Simulation summary

formula & symmetry & theory & cell volume per atom [Å3/atom] & expt. \\
\hline
magnesium dichloride (MgCl$_{2}$) & P4$_{2}$/mnm & PBEsol & 21.5 & MgCl2 (P-3m1): volume 22.68 Å³/atom (diffraction) \\
SrPt$_{4}$Ag & F$\bar{4}$3m & r²SCAN+SOC & 18.5 & - \\